{"compound": "GdSeS", "space_group": "P4/nmm", "system": "[100], [001] shear strain component = +3.38%", "method": "PBE", "magnetization M [μ_B/atom]": 2.3}
{"compound": "MgPdF4", "space_group": "Cmmm", "system": "+2% (010) biaxial strain", "method": "PET-MAD-S 1.6 (machine-learned potential)", "V/N [Å³/atom]": 13}
{"compound": "lanthanum yttrium oxide (LaYO3)", "space_group": "P3m1", "method": "PBE", "V/N [Å³/atom]": 15}
{"compound": "MoFe2B4", "space_group": "Immm", "system": "+2.25% biaxial strain in the (100) plane, other dimensions held", "method": "PET-OMat-S (machine-learned potential)", "E(ε) − E(0) [meV atom⁻¹]": 16.89, "direction-averaged in-plane stress σip (positive for tension) [GPa]": 13.72}
{"compound": "gallium(II) sulfide (GaS)", "system": "two-dimensional crystal, constrained to the GaSe lattice", "method": "PBEsol", "minimum optical phonon frequency ω_min at the Γ point (imaginary modes negative) [cm-1]": 62.21}
{"compound": "InHF2", "space_group": "P4/mmm", "system": "-1.5% (001) biaxial strain", "method": "PBE", "strain component in the direction normal to (001) [%]": 0.360}
{"compound": "MnP-type NiSi", "space_group": "Pnma", "system": "+1% uniaxial strain along [010]", "measured": "unstrained NiSi (Pnma): volume = 12.09 Å³/atom (diffraction)", "method": "PBEsol", "V/N [Å³/atom]": 12}
{"compound": "Mo4SSe5Te2", "space_group": "Pm", "method": "PBE+rVV10L", "hole conductivity effective mass (directional harmonic mean) [m_e]": 1.140}
{"compound": "B2 AlRu", "space_group": "Pm-3m", "method": "LDA", "density of states N(E) averaged over approximately EF ± 0.2 eV [states/eV per atom]": 0.769, "average Fermi velocity [10⁵ m/s]": 5.712}
{"compound": "CrAsO4F", "space_group": "Pnma", "method": "r²SCAN", "largest atomic spin magnetic moment [μB]": 2.100}
{"compound": "LiBeAs", "space_group": "P6_3/mmc", "system": "constrained to the LiBeSb lattice", "method": "PBE", "minimum optical phonon frequency ω_min at the Γ point (imaginary modes negative) [cm-1]": 47.97, "orientationally averaged electronic relative permittivity εr,∞": 11.13, "polarization-averaged long-wavelength refractive index": 3.336}
{"compound": "WMoS4", "space_group": "R3m", "system": "ε_[11-20] = +2%, uniaxial", "method": "vdW-DF-C09", "me* [m_e]": 0.66}
{"compound": "HfMoSi2C4", "space_group": "P3m1", "system": "-2% (0001) biaxial strain", "method": "r²SCAN", "length of lattice vector a [Å]": 3.159, "lattice parameter c [Å]": 11.09, "mass per unit volume [g/cm^3]": 6.561, "average nearest-neighbor distance [Å]": 1.935, "distance from hafnium to the closest atom in its first coordination shell [Å]": 2.065, "longest Hf bond length in the first coordination shell [Å]": 2.232}
{"compound": "In2SeS", "space_group": "Pmn2_1", "method": "WC", "remark": "doubtful: it includes the strain energy of another functional's geometry", "ΔHf [eV per atom]": -0.5}
{"compound": "Ti4NbN5", "space_group": "R-3m", "method": "PET-OMAD-S (machine-learned potential)", "remark": "without LO-TO splitting", "ω_max(Γ) [cm-1]": 616}
{"compound": "InNbTe4", "space_group": "Imma", "method": "r²SCAN", "density of states N(E) averaged over approximately EF ± 0.4 eV [states/eV per atom]": 0.483}